{"formula": "CaGeF6", "sg": "Fm-3m", "xc": "LDA", "Hill-averaged Poisson ratio": 0.339}
{"formula": "β-GaS", "sg": "P63/mmc", "xc": "PBE0-1/3", "theoretical VBM–CBM gap [eV]": 3.71, "measured": "band gap = 2.55 eV (derivative of transmittance and reflectance spectra)"}
{"formula": "AgAlLiSc", "sg": "No. 216", "xc": "mBEEF", "enthalpy of formation [eV atom⁻¹]": -0.42}
{"formula": "Au2GaHf", "sg": "No. 123", "xc": "r2SCAN", "density [g/cm^3]": 14.75, "average nearest-neighbor distance [Å]": 2.852, "a-axis length [Å]": 3.190, "c-axis lattice parameter [Å]": 7.103, "mean distance between the gallium site and the 12 closest atoms [Å]": 2.951}
{"formula": "CaGa2Si2", "sg": "No. 164", "xc": "r2SCAN", "remark": "doubtful", "unscreened plasma frequency along c [eV]": 2.414}
{"formula": "Mo4Nb3Ru2", "sg": "No. 164", "xc": "MACE-MPA-0 (machine-learned potential)", "enthalpy of formation [eV atom⁻¹]": 0.00}
{"formula": "PdSn4", "sg": "No. 68", "xc": "r2SCAN", "density [g/cm^3]": 7.992, "average nearest-neighbor distance [Å]": 2.803, "a-axis length [Å]": 6.462, "lattice parameter b [Å]": 11.60, "c-axis lattice parameter [Å]": 6.443, "mean distance between the palladium site and the 8 closest atoms [Å]": 2.805, "measured": "a = 6.442, b = 11.445, c = 6.389 Å (on the paper's own axes)"}
{"formula": "BaMgO2", "sg": "No. 129", "case": "under an applied pressure of 4 GPa", "xc": "HSE06", "relative volume change [%]": -3.641}
{"formula": "C2HfSi2V3", "sg": "No. 156", "xc": "PBEsol", "elastic modulus C33 [GPa]": 334.3, "elastic modulus C44 [GPa]": 185.8, "Hill-averaged Poisson ratio": 0.266, "polycrystalline longitudinal sound velocity [km s⁻¹]": 7.056, "transverse wave speed c_T in a polycrystalline solid [km s⁻¹]": 3.984, "Debye temperature from elastic constants [K]": 576.3}
{"formula": "zinc-blende BeO", "xc": "PET-OMat-S+D3(BJ) (machine-learned potential)", "average volume per atom [Å³/atom]": 6.9, "measured": "BeO (P63mc): volume = 6.90 Å³/atom (diffraction)"}
{"formula": "IrB", "sg": "I41md", "xc": "BEEF-vdW", "electronic DOS in a window of about ±0.2 eV centered on the Fermi energy [states/eV per atom]": 0.399, "mean Fermi speed [10⁵ m/s]": 3.176, "direction-averaged Drude plasma frequency [eV]": 3.526, "unscreened plasma frequency along c [eV]": 4.399, "direction-averaged resistivity scaling figure of merit (ρ_0λ) [10⁻¹⁶ Ω m²]": 17.39, "ρλ perpendicular to the c-axis [10⁻¹⁶ Ω m²]": 20.51}
{"formula": "Rb2Cu2HfS4", "sg": "C222", "case": "+1.5% uniaxial strain along [001]", "xc": "HSEsol", "average volume per atom [Å³/atom]": 23.9}
{"formula": "W3VSe4Te4", "sg": "Pmm2", "xc": "PBEsol+DMFT", "largest paramagnetic-state d-shell local moment at long times [Bohr magnetons]": 0.460, "max. instantaneous d moment [Bohr magnetons]": 1.895, "mass enhancement m*/m": 1.325}
{"formula": "PbS2Zn", "sg": "No. 31", "xc": "vdW-DF-cx", "remark": "doubtful: it includes the strain energy of another functional's geometry", "enthalpy of formation [eV atom⁻¹]": -0.58}
{"formula": "PbSSe2TeZn3", "sg": "No. 8", "xc": "HSEsol", "theoretical VBM–CBM gap [eV]": 1.77}
{"formula": "C4CaNi4Sr3", "sg": "No. 121", "xc": "v2-sregTM", "electronic DOS in a window of about ±0.4 eV centered on the Fermi energy [states/eV per atom]": 0.449}
{"formula": "RuZr2", "sg": "No. 164", "case": "lattice fixed to that of Ta2Ru", "xc": "r2SCAN", "remark": "without LO-TO splitting", "ω_max(Γ) [cm⁻¹]": 241}
{"formula": "HgTe", "sg": "P63/mmc", "xc": "PBEsol", "lowest optical phonon frequency at Γ (imaginary shown as negative) [cm⁻¹]": 47.76}
{"formula": "BaCu2Mg", "sg": "No. 166", "xc": "r2SCAN", "lowest optical phonon frequency at Γ (imaginary shown as negative) [cm⁻¹]": 58.65}
{"formula": "CsKPt3Se4", "sg": "No. 42", "xc": "revTPSS", "enthalpy of formation [eV atom⁻¹]": -0.64}
{"formula": "GePt3Sr2", "sg": "No. 166", "xc": "PBEsol", "density [g/cm^3]": 11.85, "average nearest-neighbor distance [Å]": 2.824, "a-axis length [Å]": 5.639, "c-axis lattice parameter [Å]": 12.72, "mean distance between the platinum site and the 12 closest atoms [Å]": 2.982}
{"formula": "AlCo4Ti3", "sg": "No. 229", "xc": "PBEsol", "remark": "doubtful", "energy relative to the composition-weighted average of TiCo and AlCo in their Pm-3m forms [meV per atom]": -25.98}
{"formula": "Cu2PbTe3", "sg": "No. 44", "xc": "HISS", "theoretical VBM–CBM gap [eV]": 0.00}
{"formula": "CuNa2PS4", "sg": "No. 82", "xc": "PET-OMAD-S (machine-learned potential)", "remark": "without LO-TO splitting", "ω_max(Γ) [cm⁻¹]": 506}
{"formula": "Cd4Sr", "sg": "No. 139", "case": "lattice fixed to that of SrIn4", "xc": "TASK", "electronic DOS in a window of about ±0.2 eV centered on the Fermi energy [states/eV per atom]": 0.513}
{"formula": "Ba2BiNbO6", "sg": "No. 148", "case": "(0001)-plane biaxial strain: +2%", "xc": "PBEsol", "average volume per atom [Å³/atom]": 15.8}
{"formula": "HfPdGe", "sg": "Pnma", "case": "on the lattice of HfPdSi", "xc": "HLE17", "theoretical VBM–CBM gap [eV]": 0.00}
{"formula": "CdAl2SeTe3", "sg": "P1", "case": "+3% uniaxial strain along [010], other dimensions held", "xc": "EV93", "theoretical VBM–CBM gap [eV]": 2.01}
{"formula": "In2O3", "sg": "Pbcn", "case": "+3% biaxial strain in the (001) plane", "xc": "r2SCAN", "lowest optical phonon frequency at Γ (imaginary shown as negative) [cm⁻¹]": 98.86, "mean high-frequency relative permittivity": 4.888, "directionally averaged long-wavelength refractive index": 2.211, "measured": "unstrained In2O3 (Ia-3): electronic permittivity = 3.95, refractive index = 1.95 (at 1250 nm)"}
{"formula": "AlInN2", "sg": "No. 156", "case": "under an applied pressure of 2 GPa", "xc": "PBEsol+D3", "average volume per atom [Å³/atom]": 12.6}
{"formula": "CuRh5", "sg": "No. 123", "xc": "HISS", "electronic DOS in a window of about ±0.2 eV centered on the Fermi energy [states/eV per atom]": 0.692}
{"formula": "Ag3CdPt6", "sg": "No. 6", "xc": "PET-OMAD-S (machine-learned potential)", "remark": "without LO-TO splitting", "ω_max(Γ) [cm⁻¹]": 215}